Calculated properties

Formula & Symmetry & System & Functional & Remark & Formation energy per atom [eV per atom] & observed \\
\hline
SrPdNiZn$_{5}$ & Imm2 & - & r²SCAN & - & -0.27 & - \\
FeInO$_{4}$ & P2$_{1}$/c & - & vdW-DF-cx & doubtful: it includes the strain energy of another functional's geometry & -1.42 & - \\
Ru$_{2}$NiCu$_{2}$Al$_{5}$ & Cm & - & SevenNet-l3i5 (machine-learned potential) & - & -0.42 & - \\
Ag$_{7}$Ga & Pmmm & - & r²SCAN & - & 0.00 & - \\
Sc$_{5}$Ni & P6$_{3}$/mmc & - & BLYP & doubtful: it includes the strain energy of another functional's geometry & -0.05 & - \\
Co$_{2}$PdFe$_{4}$ & I4mm & - & GGA-PBEsol & - & 0.01 & - \\
NbAu & P4/mmm & - & AM05 & - & -0.15 & - \\
Zr$_{3}$TaAl$_{2}$C$_{2}$ & P-3m1 & - & GGA-PBEsol & - & -0.66 & - \\
Mg3Cu3P4 & P-43m & - & LDA & doubtful: it includes the strain energy of another functional's geometry & -0.14 & - \\
Nb3V3Fe2 & Fmmm & Fmmm order with 75% unlike pairs & SCAN+rVV10 & doubtful: it includes the strain energy of another functional's geometry & 0.07 & - \\
hexagonal WC & P-6m2 & - & MS1 & - & -0.04 & formation enthalpy -40.2 kJ/mol, or -0.208 eV/atom (298 K) \\
Mo$_{2}$ZnC & R3m & - & PET-OMAD-S (machine-learned potential) & - & -0.06 & - \\
FePtNiCu & I-4m2 & - & GGA-PBEsol & - & -0.13 & - \\
Sr$_{3}$NbFe$_{2}$S$_{9}$ & P-3m1 & - & r²SCAN & - & -1.23 & - \\
FeCoIn & I4mm & - & RPA@PBEsol & doubtful: it includes the strain energy of another functional's geometry & 0.07 & - \\
AlAu$_{3}$O$_{6}$ & P-1 & - & MACE-MPA-0+D3(BJ) (machine-learned potential) & - & -0.92 & - \\
CoNiPt2 & P-6m2 & - & r²SCAN & doubtful: two programs disagree under PBEsol & -0.05 & - \\
In3B5N5As3 & P3m1 & - & r2SCAN+rVV10 & - & 0.38 & - \\
naphthalene (C$_{10}$H$_{8}$) & - & - & r2SCAN+D3(BJ) & - & -0.06 & formation enthalpy 78.53 kJ/mol (298.15 K, combustion calorimetry) \\
Ti$_{3}$SnO & Pm-3m & - & MS-B86bl & doubtful & -1.16 & - \\
BaPbTa$_{2}$S$_{6}$ & P4/mmm & - & r2SCAN+rVV10 & - & -1.28 & - \\
Pb$_{7}$Se$_{6}$Te & C2/m & - & r²SCAN & - & -0.65 & - \\
Ti$_{3}$Pt$_{2}$NiSi$_{3}$ & Cc & - & r²SCAN & - & -0.96 & - \\
Mg$_{2}$Cd$_{3}$S$_{2}$Te$_{3}$ & R3m & - & r²SCAN & - & -0.85 & - \\
Au$_{6}$InGe & I4/mmm & - & r²SCAN & - & -0.01 & - \\
BaSrCa$_{2}$Bi$_{2}$O & I4mm & - & HSE & - & -1.68 & - \\
NiCo2CuAl4 & R-3m & - & HSE & doubtful: it includes the strain energy of another functional's geometry & -0.39 & - \\
CdAl$_{2}$O$_{4}$ & R3m & - & SevenNet-0 (machine-learned potential) & - & -2.42 & CdAl2O4 (phase not stated): formation enthalpy -458.8 kcal/mol (298 K) \\
ordered PtSi$_{0.25}$Ge$_{0.75}$ & Pmm2 & - & r²SCAN & - & 0.35 & - \\
Mg4In3Ga & P4/mmm & - & AM05 & - & -0.12 & - \\
ZrMo$_{2}$Se$_{2}$Te$_{4}$ & P3m1 & - & PET-OMAD-S (machine-learned potential) & doubtful: it includes the strain energy of another functional's geometry & -0.57 & - \\
MnNi7 & P4/mmm & - & MACE-MPA-0 (machine-learned potential) & - & -0.05 & - \\